Rb<sub>2</sub>ZnO<sub>2</sub> (space group Ibam) by SevenNet-0 (machine-learned potential) -> V/N 20 A^3/atom; vs experiment: Rb2ZnO2 (P21/c): volume = 21.15 Å³/atom (diffraction)
ordered Ga<sub>0.4</sub>Sc<sub>0.6</sub>N (space group C2/m) by r²SCAN -> V/N 11 A^3/atom
NbMoS<sub>3</sub>Se (space group P3m1) by SCAN+rVV10 -> V/N 19 A^3/atom
tungsten digermanide (WGe<sub>2</sub>) (space group I4/mmm), +2% (001) biaxial strain by HSE -> V/N 15 A^3/atom
Pb3CdSn2Te6 (space group Amm2) by HISS -> V/N 33 A^3/atom
NaCaP (space group F-43m) by r²SCAN -> V/N 26 A^3/atom
Pd<sub>2</sub>NiGa (space group P4/mmm) by r²SCAN -> V/N 14 A^3/atom
PbMg2H6 (space group P4/mmm) by HSE -> V/N 13 A^3/atom
Ti<sub>3</sub>S (space group Cmcm) by MACE-MPA-0 (machine-learned potential) -> V/N 15 A^3/atom
Ba2In2O5 (space group Ima2), +2.4% uniaxial strain along [100] by r²SCAN -> V/N 17 A^3/atom; vs experiment: unstrained Ba2In2O5 (Ima2): volume = 16.97 Å³/atom (diffraction)
Y<sub>2</sub>HfN<sub>3</sub> (space group C2/m) by MACE-MPA-0 (machine-learned potential) -> V/N 14 A^3/atom
Cd<sub>4</sub>Zn<sub>2</sub>SeS<sub>3</sub>Te<sub>2</sub> (space group C2) by GGA-PBEsol -> V/N 26 A^3/atom
L12 FePd<sub>3</sub>, under 10 GPa by MEAM (force field) -> V/N 14 A^3/atom
Pt<sub>5</sub>Li (space group P4/mmm) by GGA-PBEsol -> V/N 14 A^3/atom
La<sub>2</sub>AgAuIn<sub>2</sub>Ga<sub>4</sub> (space group C2), -0.8% (001) biaxial strain by r²SCAN -> V/N 22 A^3/atom
Rb<sub>2</sub>Sc<sub>2</sub>F<sub>4</sub>Br<sub>3</sub>Cl (space group I4mm) by LDA -> V/N 23 A^3/atom